* CaAl3P3 [P63mc]: r2SCAN ρ_calc 2.40 g/cm³, crystal binding energy relative to isolated atoms 4.12 eV atom⁻¹
* triniobium aluminide (Nb3Al) [P4_2/n, tetragonal], (310) face: r2SCAN vacuum work function 4.0 eV
* bismuth chromite (BiCrO3) [C2/c, monoclinic]: r2SCAN+U maximum local magnetic moment 2.42 μ_B, saturation magnetic polarisation J_s 0.00 T, lowest energy among non-FM spin configurations, referenced to FM -25 meV per magnetic atom [expt.: ordered moment 2.55 μB (monoclinic distorted perovskite, powder, for Cr, neutron diffraction), saturation moment per atom 0.01 μB (in a saturating field, approximate weak net moment of antiferromagnet, below 120 K)]
* akimotoite (magnesium metasilicate): r2SCAN bulk modulus K 212 GPa [expt.: bulk modulus 210 GPa (akimotoite, isothermal, from P-V-T fit)]
* Cu6B12O25 [C2, monoclinic]: r2SCAN+U maximum local magnetic moment 1.27 μ_B, saturation magnetic polarisation J_s 0.00 T, lowest energy among non-FM spin configurations, referenced to FM -3 meV per magnetic atom
* ZnHfWO6 [Pbcn, orthorhombic], gap: HSE06, wavelength: 480, thickness: 500: r2SCAN with independent particles and HSE06's gap, where absorption reaches 1 per μm absorption onset (α = 1 μm⁻¹) 4.99 eV
* CoPd5Ge3 [Pmm2, orthorhombic]: r2SCAN net spin moment 0.0 μB per atom
* Mo3Fe2C [P4_132, cubic]: r2SCAN shear modulus 82 GPa, tensile modulus 220 GPa
* Co5O4(AsO4) [F-43m, cubic], start: HSE06: spin-polarised G₀W₀@HSE06 HSE06+G0W0 offset of the lowest empty d level above the conduction band minimum 0.16 eV
* Ba2Sr3O5 [P-3m1]: r2SCAN ρ_calc 5.55 g/cm³, formation energy with respect to competing phases 13 meV per atom, crystal binding energy relative to isolated atoms 5.24 eV atom⁻¹
* Cu3WO5 [C2/m]: r2SCAN+U net spin moment 0.0 μB per atom
* V4O5 [P4_1, tetragonal]: r2SCAN+U bulk modulus K 165 GPa
* V6Rh7Bi7 [P1, triclinic]: r2SCAN+rVV10 calculated bandgap 0.2 eV
* Cu4SnTe4 [P-1, triclinic]: r2SCAN+rVV10 ρ_calc 6.64 g/cm³, formation energy with respect to competing phases 36 meV per atom, crystal binding energy relative to isolated atoms 3.43 eV atom⁻¹, DOS at E_F 0.31 per eV per atom
* SrWBS5 [Pc]: r2SCAN net spin moment 0.0 μB per atom
* CaIrO4 [Pbcn]: r2SCAN V/N 14 Å^3/atom